formula & symmetry & system & experiment & functional & average volume per atom [Å^3/atom] \\
\hline
PRh$_{3}$S$_{4}$ & Cc & - & - & r2SCAN meta-GGA & 15.7 \\
Ag$_{3}$Ho$_{4}$Os & Im-3m & - & - & r2SCAN meta-GGA & 21.8 \\
NNbO$_{3}$Sr$_{2}$ & I4mm & - & - & r²SCANh & 14.8 \\
AsO$_{6}$RuV & P4$_{2}$nm & - & - & r2SCAN meta-GGA & 9.9 \\
Al$_{3}$NbTi$_{4}$ & I4/mmm & non-spin-polarized & - & r2SCAN meta-GGA & 16.4 \\
Rb$_{3}$Te$_{4}$V & I-43m & - & - & r2SCAN meta-GGA & 42.3 \\
Hf$_{3}$Os$_{3}$W$_{2}$ & P6$_{3}$/mcm & - & - & GGA-PBE & 17.8 \\
SrMgTe2 & P21/c & - & - & r²SCAN+rVV10 & 34.8 \\
ThPb & Pnma & - & ThPb (I41/amd): volume = 29.15 Å³/atom (diffraction) & r2SCAN meta-GGA & 31.8 \\
P$_{3}$Y$_{4}$ & Cmmm & - & - & r²SCAN+rVV10 & 25.1 \\
BiLu$_{2}$O$_{4}$Zr & P4/mmm & - & - & r²SCANh & 15.7 \\
BiCeNSe$_{2}$ & P4/nmm & - & - & r²SCAN+rVV10 & 23.9 \\
BFe$_{4}$P & I422 & - & - & r2SCAN meta-GGA & 10.2 \\
nickel metasilicate & R-3 & - & - & r²SCAN+U & 8.7 \\
manganese oxyhydroxide & P2$_{1}$2$_{1}$2$_{1}$ & - & MnO(OH) (Pnma): volume = 8.72 Å³/atom (diffraction) & r²SCAN+U & 8.3 \\
O$_{4}$Rb$_{5}$Tl & Pmmn & - & - & r2SCAN meta-GGA & 24.6 \\
Cr$_{2}$O$_{7}$V & P2$_{1}$ & - & - & r²SCAN+U & 15.0 \\
K3Na3Au2S4 & R32 & - & - & HSE06 hybrid DFT & 27.8 \\
Al$_{3}$O$_{14}$Pb$_{3}$SbSi$_{2}$ & P321 & - & - & r²SCAN+rVV10 & 12.9 \\
CuSe$_{2}$V & I-42d & - & - & r²SCAN+rVV10 & 21.7 \\
Li3Ni2In3 & I-42d & no spin & - & r2SCAN meta-GGA & 15.5 \\
Ba$_{3}$La$_{4}$O$_{9}$ & R3 & - & - & r2SCAN meta-GGA & 19.8 \\
iodine monobromide & Cmcm & - & - & optB86b-vdW & 36.3 \\
BaCdO2 & Pnma & - & volume = 16.86 Å³/atom (diffraction) & r²SCANh & 16.8 \\